Benchmark for SrPd2As2 (I4/mmm)

Lattice constant a
- calculated, r2SCAN meta-GGA: 4.395 Å
- calculated, DFT (PBE): 4.441 Å
- calculated, DFT (PBEsol): 4.36 Å
- calculated, DFT-LDA: 4.323 Å
- lab: 4.383 Å
- lab: 4.376 Å (ThCr2Si2-type, collapsed tetragonal, powder XRD)

Electron-phonon coupling
- calculated, r2SCAN meta-GGA: 0.63
- calculated, linear response in PBEsol: 0.65
- lab: 0.443 (by McMillan's formula, inverted McMillan formula from Tc and the Debye temperature)

Lattice constant c
- calculated, DFT (PBE): 10.37 Å
- calculated, DFT-LDA: 10.14 Å
- calculated, DFT (PBEsol): 10.22 Å
- calculated, r2SCAN meta-GGA: 10.32 Å
- lab: 10.167 Å (ThCr2Si2-type, collapsed tetragonal, powder XRD)